DFT results

Task: estimate the WC result for ordered Cd0.2Hg0.2Zn0.6S (space group R3m) (+0.8% biaxial strain parallel to (0001)).
Answer: average volume per atom 22.0 Å³/atom

Q: What does r2SCAN meta-GGA give for PtSn4 (space group Ccce) (-1.2% biaxial strain parallel to (001))?
A: The average volume per atom is 23.6 Å³/atom.
Experiment gives unstrained PtSn4 (Ccce) a volume of 23.39 Å³/atom (diffraction).

Task: estimate the DFT (PBE) result for InGa2PAs2 (space group P3m1).
Answer: average volume per atom 24.6 Å³/atom

Task: estimate the DFT-LDA result for CdH4Pb (space group P4/mmm) (at p = 8 GPa).
Answer: average volume per atom 10.5 Å³/atom

Q: What does MACE-MPA-0 (machine-learned potential) give for Cu3O5Zn2 (space group R-3m)?
A: The average volume per atom is 9.9 Å³/atom.

Q: What does DFT (PBEsol) give for ZrSi3O8 (space group Cm)?
A: The average volume per atom is 10.5 Å³/atom.

Q: What does GFN1-xTB (tight binding) give for In4N3P (space group P-43m)?
A: The average volume per atom is 19.6 Å³/atom.

Task: estimate the WC result for Rb2KInF6 (space group Fm-3m).
Answer: average volume per atom 19.2 Å³/atom
In the lab, Rb2KInF6 (Fm-3m) shows a volume of 18.78 Å³/atom (298 K, diffraction).

Task: estimate the optB88-vdW result for SeTeW (space group P6_3mc) (-2.25% biaxial strain parallel to (0001)).
Answer: average volume per atom 22.8 Å³/atom

Task: estimate the vdW-DF-C09 result for CoAgSi2 (space group Pmn21) (at 6 GPa).
Answer: average volume per atom 13.5 Å³/atom

Task: estimate the DFT (PBEsol) result for fluorite O2Ti (space group Fm-3m).
Answer: average volume per atom 9.1 Å³/atom
In experiments on O2Ti (P42/mnm), the volume is 10.39 Å³/atom (300 K, diffraction).

Task: estimate the PET-OMAD-S (machine-learned potential) result for cubic Br3CsSn.
Answer: average volume per atom 38.1 Å³/atom

Task: estimate the r2SCAN meta-GGA result for ordered HfSi0.5Ge0.5 (space group Pmmm).
Answer: average volume per atom 18.3 Å³/atom

Task: estimate the r2SCAN+rVV10 result for AlFeLa2O6 (space group Fm-3m) (at p = 5 GPa).
Answer: average volume per atom 11.1 Å³/atom

Task: estimate the PET-OMat-S (machine-learned potential) result for AuCu7In4 (space group P-3m1).
Answer: average volume per atom 15.8 Å³/atom

Task: estimate the PET-MAD-S 1.6 (machine-learned potential) result for β-N4Sn3 (-3% strain applied along the [0001] axis).
Answer: average volume per atom 16.5 Å³/atom